Calculated properties

Task: estimate the SevenNet-l3i5 (machine-learned potential) result for Hg1 Mg2 Se1 Te2 (space group P3m1) (remark: without LO-TO splitting).
Answer: top zone-centre optical mode 267 1/cm

Task: estimate the GGA-PBE result for Ge2 N3 Na1 (space group Cmc2$_{1}$) (remark: without LO-TO splitting).
Answer: top zone-centre optical mode 866 1/cm

Task: estimate the SevenNet-0+D3(BJ) (machine-learned potential) result for SbScSe2Te (space group R3m) (remark: doubtful: it relaxed to a cell whose proportions differ from the given one's by over 8%; without LO-TO splitting).
Answer: top zone-centre optical mode 240 1/cm

Task: estimate the SevenNet-l3i5 (machine-learned potential) result for ordered Sn$_{0.25}$Ge$_{0.75}$Se (space group Cm) (remark: without LO-TO splitting).
Answer: top zone-centre optical mode 191 1/cm

Task: estimate the EAM (force field) result for Al1 Cu1 Pt1 (space group F$\bar{4}$3m) (remark: without LO-TO splitting).
Answer: top zone-centre optical mode 278 1/cm

Q: What does GGA-PBE give for PbSnSSe (space group Pmm2) (+3% shear strain between [010] and [100]) (remark: without LO-TO splitting)?
A: The top zone-centre optical mode is 150 1/cm.

Task: estimate the GGA-PBE result for CrSi2 (space group P6422) (-1.2% uniaxial strain along [0001]) (remark: without LO-TO splitting).
Answer: top zone-centre optical mode 476 1/cm
Measurements on unstrained CrSi2 (P6422) find a highest zone-centre phonon of 456 cm⁻¹ (single crystal, 295 K, circularly polarised Raman).

Q: What does MACE-MPA-0 (machine-learned potential) give for Al1 C2 Ga1 W4 (space group P$\bar{6}$m2) (remark: without LO-TO splitting)?
A: The top zone-centre optical mode is 396 1/cm.

Task: estimate the GGA-PBEsol result for CuAlCl4 (space group P-42c) (remark: without LO-TO splitting).
Answer: top zone-centre optical mode 500 1/cm

Q: What does PET-OMat-S (machine-learned potential) give for H6 La1 Nd1 (space group R$\bar{3}$m) (remark: without LO-TO splitting)?
A: The top zone-centre optical mode is 1107 1/cm.

Task: estimate the Stillinger-Weber (force field) result for Hg3 S3 Se2 Zn2 (space group Cm) (remark: without LO-TO splitting).
Answer: top zone-centre optical mode 426 1/cm

Q: What does MACE-MPA-0 (machine-learned potential) give for Al1 Co1 Ir1 Ti1 (space group Pmmm) (remark: without LO-TO splitting)?
A: The top zone-centre optical mode is 345 1/cm.

Task: estimate the SevenNet-l3i5 (machine-learned potential) result for KNaCo4Se4 (space group C2/m) (remark: without LO-TO splitting).
Answer: top zone-centre optical mode 232 1/cm

Q: What does GGA-PBEsol give for ilmenite-type LiAsO$_{3}$ (biaxially strained by +0.8% in the (0001) plane) (remark: without LO-TO splitting)?
A: The top zone-centre optical mode is 706 1/cm.

Task: estimate the PW91 result for ordered Cd$_{0.5}$Hg$_{0.5}$Te (space group P3m1) (4 GPa) (remark: without LO-TO splitting).
Answer: top zone-centre optical mode 163 1/cm

Q: What does PET-OMat-S (machine-learned potential) give for Co4 Mn5 Pd1 (space group P4/mmm) (remark: without LO-TO splitting)?
A: The top zone-centre optical mode is 302 1/cm.

Task: estimate the SevenNet-l3i5 (machine-learned potential) result for MgCdZnO3 (space group Cm) (+3% shear strain between [010] and [001]) (remark: without LO-TO splitting).
Answer: top zone-centre optical mode 523 1/cm

Q: What does LDA give for zinc-blende InP (biaxially strained by -4.5% in the (001) plane) (remark: without LO-TO splitting)?
A: The top zone-centre optical mode is 333 1/cm.
Measurements on unstrained InP (zinc blende (B3), F-43m) find a highest zone-centre phonon of 306.9 cm⁻¹ (confocal micro-Raman).

Q: What does GGA-PBE give for N1 Zr1 (space group P6$_{3}$/mmc) (remark: without LO-TO splitting)?
A: The top zone-centre optical mode is 618 1/cm.

Task: estimate the MACE-MPA-0 (machine-learned potential) result for Ag1 Al2 Co1 (space group P4/mmm) (+2% strain along [001], no Poisson relaxation) (remark: without LO-TO splitting).
Answer: top zone-centre optical mode 323 1/cm

Task: estimate the GGA-PBEsol result for ordered AlAs$_{0.5}$Sb$_{0.5}$ (space group P3m1) (remark: without LO-TO splitting).
Answer: top zone-centre optical mode 367 1/cm

Task: estimate the GGA-PBE result for Mg2 S3 Zn1 (space group Immm) (remark: without LO-TO splitting).
Answer: top zone-centre optical mode 285 1/cm

Q: What does GGA-PBE give for Cd1 S2 Se2 Zn3 (space group P3m1) (6 GPa) (remark: without LO-TO splitting)?
A: The top zone-centre optical mode is 338 1/cm.

Task: estimate the Tersoff (force field) result for lonsdaleite Ge (biaxially strained by -0.8% in the (10$\bar{1}$0) plane) (remark: without LO-TO splitting).
Answer: top zone-centre optical mode 337 1/cm
As measured, unstrained Ge (4-layer polytype, P63/mmc) has a highest zone-centre phonon of 299 cm⁻¹ (powder, Raman).